Relaxed structures from a DFT study of interstitial Si in GeTe (R3m)

They can include metastable forms and reference structures, such as a clean host or a free molecule. Learned potentials proposed many of the starting structures, and made any amorphous part.

A periodic cell (Ge50SiTe50, charge +4), relaxed in r2SCAN+rVV10:
101
Lattice="10.4285 -6.0209 -7.205 0 12.0418 -7.205 10.4285 6.0209 7.205" pbc="T T T"
Ge 10.43 3.531 -10.844
Ge 8.332 7.195 -10.849
Ge 12.528 7.192 -10.847
Te 10.419 -1.11 -9.438
Te 12.506 2.445 -9.387
Te 8.342 2.45 -9.385
Te 6.262 6.063 -9.4
Te 10.426 6.056 -9.373
Te 14.593 6.062 -9.396
Te 4.179 9.684 -9.39
Te 8.337 9.703 -9.38
Te 12.513 9.702 -9.38
Te 16.672 9.685 -9.401
Ge 10.428 1.166 -7.261
Ge 8.377 4.759 -7.26
Ge 12.467 4.76 -7.265
Ge 10.424 8.297 -7.3
Ge 6.282 8.359 -7.28
Ge 14.573 8.359 -7.281
Ge 8.338 12 -7.235
Ge 12.518 12.002 -7.238
Te 10.424 -3.251 -5.839
Te 8.308 0.122 -5.759
Te 12.544 0.121 -5.762
Te 6.241 3.656 -5.754
Te 10.422 3.651 -5.79
Te 14.607 3.66 -5.754
Te 4.21 7.245 -5.777
Te 8.344 7.241 -5.804
Te 12.494 7.24 -5.804
Te 16.634 7.244 -5.779
Te 2.13 10.769 -5.831
Te 18.713 10.768 -5.833
Te 6.227 10.896 -5.819
Te 10.424 10.853 -5.794
Te 14.616 10.895 -5.822
Ge 10.431 12.964 -3.759
Ge 6.259 -1.251 -3.674
Ge 14.598 -1.252 -3.68
Ge 4.411 2.543 -3.734
Ge 16.44 2.545 -3.742
Ge 2.087 5.996 -3.686
Ge 18.767 6.003 -3.688
Ge 8.346 9.528 -3.682
Ge 12.515 9.531 -3.68
Ge 6.25 13.175 -3.694
Ge 14.612 13.177 -3.695
Ge 10.43 -1.137 -3.555
Ge 8.379 2.433 -3.582
Ge 12.472 2.432 -3.586
Ge 6.308 6.018 -3.617
Ge 10.426 5.978 -3.623
Ge 14.551 6.018 -3.619
Ge 4.173 9.555 -3.636
Ge 16.683 9.557 -3.631
Te 18.74 1.346 -2.29
Te 2.104 1.353 -2.3
Te 6.284 1.29 -2.172
Te 14.562 1.29 -2.18
Te 4.199 4.91 -2.2
Te 16.647 4.908 -2.202
Te 6.253 8.483 -2.186
Te 10.425 8.462 -2.204
Te 14.597 8.483 -2.182
Te 8.33 12.023 -2.238
Te 12.524 12.024 -2.238
Te 10.424 15.621 -2.192
Te 10.424 1.307 -2.091
Te 8.352 4.893 -2.138
Te 12.495 4.893 -2.143
Ge 4.227 -0.014 -0.164
Ge 16.627 -0.015 -0.165
Ge 10.432 10.8 -0.096
Ge 8.264 14.243 -0.1
Ge 12.589 14.244 -0.099
Ge 6.263 3.597 -0.023
Ge 10.43 3.596 0.012
Ge 14.595 3.595 -0.026
Ge 2.216 3.78 -0.048
Ge 18.645 3.783 -0.046
Ge 4.209 7.215 -0.021
Ge 8.348 7.198 -0.028
Ge 12.512 7.195 -0.03
Ge 16.65 7.211 -0.022
Ge 6.246 10.806 -0.031
Ge 14.606 10.802 -0.03
Si 10.423 17.002 0.018
Te 4.17 2.49 1.428
Te 16.679 2.489 1.427
Te 10.426 6.11 1.436
Te 14.58 6.09 1.448
Te 8.36 9.699 1.409
Te 12.491 9.695 1.41
Te 10.421 13.263 1.384
Te 8.332 2.487 1.455
Te 12.517 2.485 1.451
Te 6.269 6.094 1.45
Ge 10.416 8.538 3.35
Ge 8.296 4.757 3.532
Ge 12.56 4.759 3.54
Ge 10.425 7.175 6.477

A periodic cell (Ge25SiTe25, atomic moments summing to 1.2 μB), relaxed in r2SCAN+rVV10 with forces of up to 0.10 eV/Å left:
51
Lattice="0 0 -10.8076 10.4285 6.0209 -3.6025 0 -12.0418 -3.6025" pbc="T T T"
Ge 8.321 -4.879 -14.378
Ge 10.363 -1.18 -14.358
Te 2.061 -6.113 -12.958
Te 4.189 -2.448 -12.981
Te 8.43 4.844 -12.983
Te 6.331 1.2 -12.936
Te 6.168 -6.115 -12.807
Te 8.331 -2.427 -12.828
Te 0.02 -9.652 -12.043
Ge 6.182 -3.692 -10.964
Ge 4.193 -7.26 -10.915
Ge 2.034 -3.718 -10.897
Si 0.005 -0.379 -10.882
Ge 4.123 -0.015 -10.949
Ge 8.264 -0.043 -10.91
Ge 10.386 3.55 -10.865
Ge 6.168 3.53 -10.844
Te 8.282 -4.868 -9.525
Te 6.261 -1.221 -9.378
Te 2.083 -1.149 -9.39
Te 4.128 2.372 -9.37
Te 8.356 2.384 -9.37
Te 4.197 -4.831 -9.325
Te 2.165 -8.426 -9.23
Te 0.069 -4.71 -9.228
Ge 0.016 -9.637 -7.388
Ge 6.246 -6.064 -7.4
Ge 2.126 -6.042 -7.36
Ge 10.372 -3.905 -7.38
Ge 8.177 -2.406 -7.374
Ge 6.221 1.117 -7.276
Ge 10.411 1.12 -7.284
Ge 8.26 4.748 -7.35
Ge 4.184 -2.495 -7.225
Ge 2.077 1.1 -7.15
Te 0.095 -7.16 -5.824
Te 4.259 -7.234 -5.795
Te 2.155 -3.619 -5.722
Te 6.323 -3.65 -5.743
Te 8.43 -0.055 -5.736
Te 6.298 3.576 -5.724
Te 0.004 -0.055 -5.614
Te 4.338 -0.065 -5.627
Ge 2.102 -8.5 -4.013
Ge 4.232 2.385 -3.804
Ge 2.061 -1.3 -3.692
Ge 6.212 -1.279 -3.691
Ge 8.337 2.339 -3.665
Ge 4.092 -4.93 -3.643
Te 2.236 1.201 -2.276
Te 0.028 -2.394 -2.103

A periodic cell (Ge25SiTe25, charge +1, atomic moments summing to 0.6 μB), relaxed in r2SCAN+rVV10 with forces of up to 0.11 eV/Å left:
51
Lattice="0 0 -10.8076 10.4285 6.0209 -3.6025 0 -12.0418 -3.6025" pbc="T T T"
Te 10.351 -3.652 -15.819
Ge 8.309 -4.881 -14.387
Ge 10.39 -1.202 -14.352
Te 4.13 -9.652 -12.966
Te 2.045 -6.107 -12.971
Te 4.157 -2.428 -12.964
Te 8.407 4.827 -12.991
Te 8.316 -2.429 -12.851
Te 6.309 1.202 -12.948
Te 6.14 -6.108 -12.827
Ge 8.255 -7.272 -10.955
Ge 4.203 -7.25 -10.902
Ge 2.052 -3.735 -10.882
Ge 6.169 -3.669 -10.936
Ge 8.302 -0.062 -10.883
Ge 4.153 -0.026 -10.932
Si 0.015 -0.465 -10.837
Ge 6.195 3.529 -10.809
Ge 10.404 3.541 -10.825
Te 8.225 -4.87 -9.497
Te 2.088 -1.192 -9.379
Te 8.341 2.381 -9.354
Te 0.026 -4.764 -9.268
Te 4.149 -4.814 -9.327
Te 6.275 -1.245 -9.345
Te 2.102 -8.439 -9.246
Te 10.404 5.973 -9.248
Ge 0.065 -9.631 -7.397
Ge 6.311 -6.051 -7.405
Ge 2.139 -6.025 -7.313
Ge 8.227 -2.445 -7.256
Ge 6.25 1.117 -7.253
Ge 10.409 1.057 -7.317
Ge 4.197 -2.487 -7.224
Ge 2.046 1.128 -7.162
Te 4.236 -7.224 -5.784
Te 0.071 -7.144 -5.794
Te 6.268 3.583 -5.76
Te 6.277 -3.666 -5.742
Te 2.131 -3.609 -5.722
Te 4.273 -0.036 -5.67
Te 8.4 -0.02 -5.728
Te 10.425 3.713 -5.678
Ge 0.067 -10.023 -3.999
Ge 2.243 -8.444 -3.949
Ge 4.291 2.402 -3.81
Ge 2.081 -1.254 -3.686
Ge 6.215 -1.26 -3.651
Ge 8.356 2.316 -3.657
Ge 4.095 -4.898 -3.62
Te 2.272 1.215 -2.306

A periodic cell (Ge50SiTe50, charge +1, atomic moments summing to 0.6 μB), relaxed in r2SCAN+rVV10:
101
Lattice="10.4285 -6.0209 -7.205 0 12.0418 -7.205 10.4285 6.0209 7.205" pbc="T T T"
Ge 10.435 3.563 -10.838
Ge 8.37 7.169 -10.775
Ge 12.495 7.17 -10.78
Te 10.425 -1.097 -9.476
Te 8.344 2.478 -9.372
Te 12.509 2.477 -9.369
Te 4.181 9.692 -9.365
Te 16.668 9.69 -9.363
Te 10.429 6.054 -9.265
Te 8.314 9.695 -9.274
Te 12.534 9.698 -9.273
Te 6.177 6.047 -9.238
Te 14.673 6.045 -9.238
Ge 10.428 -3.941 -7.575
Ge 10.433 1.112 -7.268
Ge 8.379 4.741 -7.254
Ge 12.489 4.739 -7.255
Ge 4.259 4.783 -7.267
Ge 10.439 8.314 -7.207
Ge 6.253 8.369 -7.229
Ge 14.614 8.367 -7.232
Ge 8.327 11.988 -7.209
Ge 12.54 11.989 -7.211
Te 8.376 -0.009 -5.781
Te 12.478 -0.006 -5.776
Te 10.427 3.635 -5.762
Te 6.295 3.662 -5.766
Te 14.56 3.658 -5.765
Te 2.043 10.919 -5.81
Te 6.215 10.913 -5.769
Te 14.636 10.913 -5.77
Te 18.8 10.917 -5.803
Te 4.156 7.29 -5.744
Te 8.328 7.269 -5.735
Te 12.528 7.265 -5.734
Te 16.691 7.29 -5.741
Te 10.427 10.917 -5.718
Te 10.426 -3.591 -5.017
Ge 4.289 2.39 -3.783
Ge 16.579 2.388 -3.785
Ge 2.105 5.983 -3.705
Ge 18.761 5.985 -3.705
Ge 10.432 13.096 -3.704
Ge 6.29 -1.274 -3.619
Ge 14.576 -1.27 -3.613
Ge 8.381 2.357 -3.606
Ge 12.489 2.357 -3.608
Ge 10.435 5.943 -3.642
Ge 6.273 5.957 -3.641
Ge 14.598 5.959 -3.641
Ge 8.342 9.534 -3.636
Ge 12.523 9.532 -3.637
Ge 4.193 9.598 -3.585
Ge 16.672 9.593 -3.588
Ge 6.243 13.166 -3.603
Ge 14.617 13.169 -3.603
Ge 10.434 -1.182 -3.511
Te 2.204 1.293 -2.371
Te 18.651 1.287 -2.369
Te 6.267 1.262 -2.169
Te 14.587 1.263 -2.17
Te 4.147 4.865 -2.176
Te 8.332 4.876 -2.155
Te 12.524 4.877 -2.157
Te 16.707 4.863 -2.175
Te 10.428 8.463 -2.165
Te 8.356 12.086 -2.178
Te 12.493 12.082 -2.179
Te 10.428 1.346 -2.052
Te 6.247 8.472 -2.145
Te 14.606 8.471 -2.144
Te 10.423 15.846 -2.073
Ge 2.231 3.575 -0.204
Ge 18.633 3.578 -0.206
Ge 4.187 -0.022 -0.109
Ge 16.681 -0.028 -0.11
Ge 6.174 10.801 -0.063
Ge 8.333 14.343 -0.065
Ge 12.526 14.344 -0.069
Ge 6.25 3.54 -0.049
Ge 14.616 3.544 -0.041
Ge 10.433 3.561 -0.031
Ge 4.124 7.154 -0.033
Ge 8.33 7.185 -0.005
Ge 12.53 7.185 -0.011
Ge 16.739 7.155 -0.035
Ge 10.43 10.768 -0.033
Si 10.423 17.654 -0.026
Te 4.134 2.453 1.417
Te 8.328 2.483 1.442
Te 12.523 2.487 1.446
Te 16.721 2.454 1.418
Te 6.218 6.078 1.438
Te 10.425 6.096 1.448
Te 14.631 6.081 1.436
Te 8.339 9.702 1.443
Te 12.508 9.7 1.444
Te 10.424 13.302 1.427
Ge 10.432 8.422 3.375
Ge 8.297 4.776 3.55
Ge 12.565 4.778 3.548

A periodic cell (Ge50SiTe50, charge +2), relaxed in r2SCAN+rVV10:
101
Lattice="10.4285 -6.0209 -7.205 0 12.0418 -7.205 10.4285 6.0209 7.205" pbc="T T T"
Ge 10.448 3.611 -10.796
Ge 8.365 7.261 -10.766
Ge 12.534 7.263 -10.766
Te 10.446 -1.193 -9.433
Te 12.531 2.416 -9.351
Te 4.206 9.619 -9.377
Te 16.689 9.618 -9.376
Te 8.366 2.415 -9.349
Te 6.249 6.009 -9.332
Te 10.451 6.035 -9.314
Te 14.645 6.007 -9.332
Te 8.346 9.658 -9.309
Te 12.55 9.657 -9.308
Ge 10.443 -4.369 -7.958
Ge 6.289 1.209 -7.216
Ge 10.448 1.21 -7.234
Ge 4.24 4.83 -7.242
Ge 8.397 4.835 -7.228
Ge 12.502 4.834 -7.228
Ge 6.275 8.437 -7.227
Ge 10.449 8.399 -7.197
Ge 14.621 8.434 -7.228
Ge 8.415 -2.335 -7.073
Ge 12.476 -2.338 -7.068
Te 6.295 3.629 -5.772
Te 10.447 3.619 -5.766
Te 14.6 3.627 -5.773
Te 4.2 7.22 -5.761
Te 8.362 7.237 -5.752
Te 12.533 7.234 -5.751
Te 16.696 7.22 -5.757
Te 2.077 10.785 -5.841
Te 14.663 10.849 -5.79
Te 18.817 10.784 -5.84
Te 6.231 10.855 -5.79
Te 8.368 0.058 -5.702
Te 12.528 0.06 -5.705
Te 10.444 10.877 -5.732
Te 10.445 -3.442 -5.332
Ge 4.325 2.502 -3.719
Ge 16.571 2.505 -3.722
Ge 10.446 13.062 -3.693
Ge 6.286 -1.2 -3.62
Ge 14.61 -1.2 -3.617
Ge 8.4 2.45 -3.568
Ge 12.499 2.453 -3.57
Ge 2.084 6.031 -3.635
Ge 6.253 6.01 -3.594
Ge 10.444 6.028 -3.614
Ge 14.642 6.011 -3.592
Ge 18.813 6.032 -3.635
Ge 4.215 9.613 -3.586
Ge 8.351 9.593 -3.634
Ge 12.542 9.59 -3.636
Ge 16.679 9.611 -3.585
Ge 6.259 13.233 -3.639
Ge 14.636 13.233 -3.639
Ge 10.448 -1.165 -3.533
Te 2.223 1.168 -2.405
Te 18.667 1.166 -2.407
Te 6.291 1.223 -2.166
Te 14.603 1.224 -2.167
Te 10.446 8.431 -2.171
Te 8.363 12.015 -2.189
Te 12.529 12.016 -2.188
Te 10.449 1.293 -2.056
Te 4.168 4.819 -2.147
Te 16.729 4.819 -2.146
Te 8.352 4.851 -2.132
Te 12.54 4.855 -2.132
Te 6.268 8.429 -2.143
Te 14.624 8.426 -2.143
Te 10.444 15.711 -2.148
Ge 4.192 0.043 -0.108
Ge 16.702 0.042 -0.108
Ge 8.327 14.331 -0.054
Ge 12.566 14.331 -0.057
Si 10.446 17.366 -0.08
Ge 8.337 0.007 -0.014
Ge 12.555 0.004 -0.011
Ge 6.246 3.615 -0.036
Ge 10.445 3.565 -0.046
Ge 14.646 3.614 -0.039
Ge 4.178 7.231 -0.014
Ge 8.366 7.228 -0.014
Ge 12.528 7.224 -0.015
Ge 10.448 10.839 -0.039
Ge 6.229 10.851 -0.035
Te 8.339 2.41 1.42
Te 12.552 2.411 1.42
Te 16.726 2.406 1.447
Te 6.267 6.021 1.43
Te 10.447 6.039 1.436
Te 14.626 6.016 1.429
Te 12.537 9.647 1.429
Te 8.358 9.651 1.428
Te 10.448 13.223 1.436
Te 4.168 2.407 1.451
Ge 10.446 8.448 3.312
Ge 8.292 4.752 3.488
Ge 12.6 4.753 3.487

A periodic cell (Ge25SiTe25, charge +4), relaxed in HSE06 with forces of up to 0.11 eV/Å left:
51
Lattice="0 0 -10.8076 10.4285 6.0209 -3.6025 0 -12.0418 -3.6025" pbc="T T T"
Ge 8.305 -4.882 -14.748
Ge 10.405 -1.202 -14.68
Ge 2.115 -8.458 -14.383
Te 8.347 -2.402 -13.094
Te 6.285 -6.052 -13
Te 4.205 -2.424 -12.986
Te 6.239 1.157 -12.997
Te 0.014 -9.673 -12.922
Te 2.113 -6.038 -12.919
Te 8.323 4.764 -12.932
Ge 4.448 -7.111 -11.142
Ge 10.365 3.303 -11.076
Ge 2.084 -3.693 -10.863
Ge 6.237 -3.628 -10.886
Ge 8.286 -0.063 -10.891
Ge 6.262 3.535 -10.894
Ge 4.222 -0.105 -10.779
Te 2.084 -8.48 -9.443
Te 0.026 -4.869 -9.391
Te 4.236 -4.848 -9.394
Te 8.39 2.372 -9.384
Te 6.329 -1.261 -9.329
Te 2.131 -1.248 -9.329
Te 4.213 2.372 -9.317
Te 8.321 -4.883 -9.188
Si 0 -9.682 -8.739
Ge 2.113 1.112 -7.473
Ge 2.092 -6.088 -7.276
Ge 4.075 -2.487 -7.317
Ge 6.227 1.174 -7.261
Ge 8.361 4.736 -7.281
Ge 6.155 -6.131 -7.221
Ge 8.273 -2.491 -7.202
Ge 10.405 1.231 -7.18
Ge 0.041 -9.655 -6.39
Te 0.052 -0.072 -5.886
Te 2.073 -3.674 -5.793
Te 4.178 -0.024 -5.79
Te 6.305 3.611 -5.79
Te 4.154 -7.284 -5.718
Te 6.244 -3.68 -5.725
Te 8.375 -0.01 -5.729
Te 0.021 -7.127 -5.644
Ge 5.999 -1.17 -3.869
Ge 4.144 -4.844 -3.691
Ge 2.038 -1.292 -3.688
Ge 8.267 2.297 -3.715
Ge 4.158 2.38 -3.675
Ge 10.362 5.928 -3.599
Te 0.025 -2.388 -2.125
Te 2.219 1.102 -2.041

A periodic cell (Ge25SiTe25, charge +3, net moment 1 μB), relaxed in HSE06 with forces of up to 0.11 eV/Å left:
51
Lattice="0 0 -10.8076 10.4285 6.0209 -3.6025 0 -12.0418 -3.6025" pbc="T T T"
Ge 8.231 -4.928 -14.676
Ge 2.12 -8.455 -14.408
Te 8.333 -2.394 -13.112
Te 6.257 -6.067 -12.989
Te 4.203 -2.428 -12.996
Te 6.244 1.166 -13.002
Te 0.019 -9.669 -12.93
Te 2.126 -6.039 -12.93
Te 8.327 4.762 -12.932
Ge 0.013 -7.217 -11.077
Ge 4.344 -7.172 -11.055
Ge 10.37 3.347 -11.046
Ge 2.086 -3.686 -10.862
Ge 6.235 -3.642 -10.883
Ge 8.295 -0.07 -10.902
Ge 6.265 3.552 -10.908
Ge 4.22 -0.089 -10.787
Te 2.136 -8.45 -9.496
Te 0.03 -4.863 -9.39
Te 4.232 -4.843 -9.383
Te 8.385 2.372 -9.393
Te 6.333 -1.263 -9.339
Te 2.135 -1.248 -9.345
Te 4.218 2.384 -9.329
Te 8.281 -4.905 -9.142
Si 0.005 -9.678 -8.748
Ge 2.139 1.14 -7.476
Ge 2.099 -6.095 -7.277
Ge 4.088 -2.49 -7.317
Ge 6.235 1.171 -7.26
Ge 8.348 4.739 -7.281
Ge 6.177 -6.117 -7.223
Ge 8.278 -2.501 -7.206
Ge 10.419 1.221 -7.186
Ge 0.004 -9.677 -6.392
Te 0.05 -0.085 -5.907
Te 2.083 -3.675 -5.798
Te 4.185 -0.022 -5.79
Te 6.307 3.606 -5.78
Te 4.163 -7.279 -5.706
Te 6.244 -3.673 -5.727
Te 8.376 -0.007 -5.745
Te 0.019 -7.133 -5.644
Ge 6.038 -1.188 -3.841
Ge 4.161 -4.851 -3.705
Ge 2.039 -1.282 -3.697
Ge 8.271 2.308 -3.715
Ge 4.155 2.386 -3.675
Ge 10.356 5.938 -3.602
Te 0.026 -2.383 -2.133
Te 2.213 1.104 -2.04

A periodic cell (Ge25SiTe25, charge +2), relaxed in HSE06:
51
Lattice="0 0 -10.8076 10.4285 6.0209 -3.6025 0 -12.0418 -3.6025" pbc="T T T"
Te 10.235 -3.635 -16.059
Ge 4.122 -4.906 -14.386
Ge 8.387 -4.827 -14.395
Ge 10.355 -1.237 -14.364
Ge 8.361 2.304 -14.431
Te 4.145 -9.641 -12.994
Te 2.029 -6.111 -12.98
Te 6.284 1.209 -12.953
Te 8.394 4.812 -12.995
Te 4.163 -2.441 -12.945
Te 8.288 -2.425 -12.864
Te 6.159 -6.091 -12.803
Ge 4.301 -7.193 -10.949
Ge 6.134 -3.598 -10.87
Ge 4.21 -0.023 -10.92
Ge 8.312 -0.036 -10.864
Ge 2.068 -3.728 -10.849
Si 0.011 -0.607 -10.826
Ge 10.416 3.528 -10.819
Ge 6.214 3.557 -10.783
Te 8.182 -4.893 -9.377
Te 2.082 -1.232 -9.402
Te 2.069 -8.438 -9.292
Te 0.004 -4.793 -9.279
Te 4.141 -4.826 -9.324
Te 6.244 -1.197 -9.333
Te 8.334 2.386 -9.347
Te 10.405 5.979 -9.269
Ge 0.242 -9.562 -7.521
Ge 6.394 -5.983 -7.405
Ge 10.413 1.032 -7.324
Ge 8.286 4.772 -7.277
Ge 2.083 -6.031 -7.246
Ge 4.19 -2.487 -7.213
Ge 6.231 1.139 -7.247
Ge 2.025 1.156 -7.164
Ge 8.278 -2.442 -7.057
Te 0.023 -7.178 -5.777
Te 6.251 3.601 -5.754
Te 4.16 -7.254 -5.721
Te 6.217 -3.662 -5.707
Te 2.103 -3.628 -5.73
Te 4.192 -0.023 -5.712
Te 8.35 0.02 -5.719
Te 10.422 3.695 -5.669
Ge 0.087 -10.263 -4.296
Ge 2.314 -8.344 -3.914
Ge 4.332 2.427 -3.794
Ge 2.102 -1.277 -3.679
Ge 6.225 -1.251 -3.627
Te 2.289 1.193 -2.371

A periodic cell (Ge25SiTe25, charge +1, net moment 1 μB), relaxed in HSE06:
51
Lattice="0 0 -10.8076 10.4285 6.0209 -3.6025 0 -12.0418 -3.6025" pbc="T T T"
Te 10.409 -3.669 -16.597
Ge 10.404 -1.216 -14.481
Ge 8.324 -4.765 -14.371
Te 2.087 -6.018 -12.99
Te 4.233 -2.389 -12.971
Te 6.27 1.247 -13
Te 6.26 -6.03 -12.899
Te 8.39 -2.294 -12.893
Te 8.301 4.787 -12.185
Ge 4.117 -7.263 -10.968
Ge 2.011 -3.585 -10.927
Ge 6.227 -3.641 -10.917
Ge 8.319 -0.016 -10.851
Ge 4.112 -0.045 -10.831
Ge 6.187 3.563 -10.805
Te 8.444 -4.742 -9.461
Te 2.087 -8.4 -9.383
Te 0.02 -4.75 -9.377
Te 4.207 -4.849 -9.408
Te 2.028 -1.2 -9.391
Te 6.269 -1.212 -9.388
Te 4.065 2.344 -9.268
Te 8.342 2.407 -9.294
Ge 0.057 -9.6 -7.371
Ge 6.202 1.17 -7.363
Ge 8.355 4.818 -7.361
Ge 2.083 -6.029 -7.259
Ge 6.055 -5.949 -7.347
Ge 8.336 -2.498 -7.326
Ge 4.153 -2.434 -7.28
Ge 2.098 1.207 -7.297
Ge 10.398 1.185 -7.315
Ge 0.038 -2.46 -7.165
Te 6.205 3.58 -5.908
Te 0.05 -7.188 -5.767
Te 4.22 -7.244 -5.796
Te 6.329 -3.633 -5.772
Te 4.2 -0.024 -5.784
Te 8.342 0.035 -5.807
Te 2.21 -3.633 -5.689
Te 0.047 0.021 -5.679
Si 8.306 4.793 -3.851
Ge 2.149 -1.18 -3.769
Ge 4.182 2.407 -3.764
Ge 6.254 -1.208 -3.659
Ge 8.304 2.193 -3.747
Ge 2.021 -8.468 -3.629
Ge 4.147 -4.835 -3.645
Te 0.121 -2.366 -2.254
Te 2.152 1.237 -2.229
Ge 0.08 0.044 -0.355

A periodic cell (Ge25SiTe25, net moment 2 μB), relaxed in HSE06 with forces of up to 0.11 eV/Å left:
51
Lattice="0 0 -10.8076 10.4285 6.0209 -3.6025 0 -12.0418 -3.6025" pbc="T T T"
Te 10.409 -3.669 -16.601
Ge 10.388 -1.219 -14.504
Ge 8.287 -4.734 -14.372
Te 2.099 -6.035 -13.009
Te 4.235 -2.374 -12.964
Te 6.298 1.272 -12.973
Te 6.251 -6.019 -12.872
Te 8.402 -2.24 -12.866
Te 8.354 4.816 -12.022
Ge 4.116 -7.266 -10.973
Ge 2.03 -3.591 -10.923
Ge 6.191 -3.621 -10.938
Ge 4.091 -0.037 -10.87
Ge 8.3 -0.008 -10.888
Ge 6.178 3.561 -10.785
Te 8.44 -4.753 -9.481
Te 2.107 -8.402 -9.366
Te 4.162 -4.788 -9.433
Te 0.014 -4.732 -9.383
Te 2.029 -1.2 -9.397
Te 6.259 -1.195 -9.406
Te 8.347 2.396 -9.269
Te 4.079 2.353 -9.236
Ge 0.043 -9.626 -7.392
Ge 6.097 -5.974 -7.401
Ge 6.2 1.167 -7.368
Ge 8.356 4.819 -7.359
Ge 2.096 -6.047 -7.255
Ge 8.341 -2.477 -7.321
Ge 4.144 -2.446 -7.301
Ge 10.398 1.14 -7.34
Ge 2.095 1.206 -7.306
Ge 0.047 -2.51 -7.168
Te 6.226 3.59 -5.906
Te 0.066 -7.194 -5.761
Te 4.251 -7.233 -5.77
Te 6.341 -3.645 -5.78
Te 4.209 -0.002 -5.767
Te 8.372 -0.033 -5.833
Te 2.264 -3.648 -5.663
Te 0.071 0.037 -5.673
Ge 10.422 6.013 -4.01
Ge 2.122 -1.181 -3.787
Ge 8.304 2.243 -3.802
Ge 4.162 2.396 -3.773
Ge 2.017 -8.492 -3.664
Ge 4.146 -4.86 -3.685
Ge 6.243 -1.186 -3.654
Si 8.273 4.775 -3.666
Te 0.108 -2.365 -2.274
Te 2.155 1.24 -2.238

A periodic cell (Ge25SiTe25), relaxed in HSE06:
51
Lattice="0 0 -10.8076 10.4285 6.0209 -3.6025 0 -12.0418 -3.6025" pbc="T T T"
Te 10.402 -3.657 -16.552
Ge 10.4 -1.206 -14.489
Ge 8.299 -4.716 -14.33
Te 2.085 -6.003 -12.993
Te 4.249 -2.375 -12.975
Te 6.282 1.261 -13.034
Te 6.258 -6.033 -12.877
Te 8.413 -2.256 -12.882
Te 8.423 4.861 -12.048
Ge 4.108 -7.275 -11.007
Ge 1.996 -3.566 -10.903
Ge 6.198 -3.625 -10.935
Ge 6.216 3.583 -10.852
Ge 4.095 -0.087 -10.813
Ge 8.318 -0.002 -10.847
Te 4.186 -4.846 -9.457
Te 8.444 -4.743 -9.464
Te 2.075 -8.378 -9.393
Te 0 -4.709 -9.368
Te 6.275 -1.223 -9.392
Te 2.038 -1.213 -9.348
Te 4.073 2.346 -9.3
Te 8.339 2.41 -9.276
Ge 0.065 -9.62 -7.387
Ge 6.077 -5.992 -7.406
Ge 6.188 1.163 -7.404
Ge 2.103 -6.04 -7.274
Ge 8.343 -2.516 -7.302
Ge 4.158 -2.439 -7.284
Ge 10.392 1.148 -7.334
Ge 2.105 1.209 -7.285
Ge 8.344 4.811 -7.347
Ge 0.07 -2.506 -7.128
Te 8.326 0.016 -5.858
Te 6.186 3.564 -5.929
Te 0.07 -7.183 -5.77
Te 4.237 -7.237 -5.827
Te 6.353 -3.669 -5.766
Te 4.215 -0.043 -5.789
Te 2.253 -3.636 -5.678
Te 0.08 0.042 -5.648
Ge 10.393 5.995 -4.018
Ge 2.135 -1.165 -3.783
Ge 8.279 2.233 -3.81
Ge 4.154 2.393 -3.791
Ge 6.256 -1.186 -3.67
Si 8.257 4.763 -3.681
Ge 1.979 -8.461 -3.606
Ge 4.162 -4.845 -3.642
Te 0.12 -2.366 -2.258
Te 2.164 1.245 -2.238

A periodic cell (Ge25SiTe25, charge -1, net moment 1 μB), relaxed in HSE06:
51
Lattice="0 0 -10.8076 10.4285 6.0209 -3.6025 0 -12.0418 -3.6025" pbc="T T T"
Te 10.427 -3.624 -16.52
Ge 10.386 -1.267 -14.552
Ge 8.22 -4.667 -14.397
Te 2.105 -6.012 -13.003
Te 4.25 -2.364 -12.953
Te 6.312 1.277 -12.979
Te 10.426 1.331 -12.959
Te 6.252 -5.999 -12.862
Te 8.436 -2.216 -12.853
Te 8.475 4.887 -11.94
Ge 4.108 -7.284 -11.005
Ge 6.123 -3.601 -10.976
Ge 2.012 -3.567 -10.892
Ge 8.291 0 -10.902
Ge 4.095 -0.075 -10.843
Ge 6.229 3.591 -10.829
Te 4.124 -4.773 -9.47
Te 8.449 -4.768 -9.489
Te 2.121 -8.377 -9.356
Te 6.279 -1.198 -9.397
Te 2.076 -1.206 -9.314
Te 4.111 2.371 -9.252
Te 8.361 2.386 -9.256
Ge 0.061 -9.673 -7.417
Ge 6.107 -6.009 -7.438
Ge 10.38 1.076 -7.374
Ge 6.18 1.171 -7.403
Ge 8.339 4.812 -7.378
Ge 2.104 -6.054 -7.251
Ge 8.351 -2.505 -7.29
Ge 4.103 -2.425 -7.346
Ge 2.108 1.213 -7.274
Ge 0.072 -2.598 -7.191
Te 8.364 -0.069 -5.869
Te 6.227 3.592 -5.922
Te 4.265 -7.221 -5.778
Te 6.37 -3.684 -5.754
Te 4.239 -0.001 -5.756
Te 0.085 -7.184 -5.746
Te 2.305 -3.633 -5.647
Te 0.128 0.07 -5.64
Ge 10.264 5.919 -4.103
Ge 2.086 -1.138 -3.817
Ge 8.287 2.258 -3.831
Ge 4.133 2.381 -3.784
Ge 4.149 -4.87 -3.701
Ge 1.988 -8.467 -3.641
Ge 6.242 -1.182 -3.649
Si 8.189 4.72 -3.546
Te 0.098 -2.345 -2.285
Te 2.172 1.249 -2.22
